Within GGA-PBE, rhombohedral PbPtAs<sub>2</sub> (R3m) (pressure: 4 GPa) is found to have a volume of 26.2 Å³ per atom.
Within rev-vdW-DF2, GeBi2Sb2Te7 (P-3m1) (-1.2% biaxial strain in the (0001) plane) is found to have a calculated band gap of 0.30 eV.
rhombohedral BaAl<sub>2</sub>ZrO<sub>6</sub> (R32) was studied in r²SCAN, where its volume equals 10.8 Å³ per atom.
trigonal Ga<sub>6</sub>N<sub>5</sub>P (P3m1) was studied in r²SCAN, where its lattice constant a equals 3.285 Å, its lattice constant c equals 16.30 Å, its density equals 5.665 g/cm³ and its mean distance to the nearest neighbour equals 1.982 Å.
trigonal YGa<sub>2</sub>N<sub>3</sub> (P-3m1) was studied in LDA, where its mean electron mass equals 0.30 electron masses.
rhombohedral NiW (R-3m) (at the lattice parameters of NiFe) was studied in MS2, where its density of states within about 0.2 eV of the Fermi level equals 0.824 states/eV per atom, its mean Fermi velocity equals 5.536 10⁵ m/s and its largest spin moment on one atom equals 0.000 μB.
Within GGA-PBEsol, LaAlO3 (Imma) (-3% biaxial strain in the (001) plane) is found to have a longest distance from La to its first shell of neighbours of 3.000 Å and a strain normal to the (001) plane of 1.841 %.
FeB3N4 (P-6m2) (at 1.5 GPa) was studied in PBE+D3(BJ), where its volume equals 9.7 Å³ per atom.
As measured, SiC (F-43m) has a band gap of 2.4 eV (3C, indirect). 3C-SiC (F-43m) was studied in GW (G0W0@PBE), where its calculated band gap equals 2.17 eV.
Within GFN1-xTB (tight binding), α-GaN is found to have a lowest optical phonon at the zone centre (negative if imaginary) of 97.20 cm⁻¹.
tetragonal SrAl<sub>2</sub>PbO<sub>6</sub> (P4/mmm) (pressure: 3 GPa) was studied in r²SCAN, where its lattice constant a equals 3.766 Å, its lattice constant c equals 7.432 Å, its density equals 7.006 g/cm³, its mean distance to the nearest neighbour equals 2.021 Å, its shortest distance from Pb to its first shell of neighbours equals 2.589 Å and its longest distance from Pb to its first shell of neighbours equals 2.663 Å.
As measured, unstrained SrSnO3 (Pnma) has a volume of 13.07 Å³/atom (diffraction). Within GGA-PBEsol, tetragonal perovskite SrSnO<sub>3</sub> (+2.25% strain applied along the [001] axis) is found to have a volume of 13.4 Å³ per atom.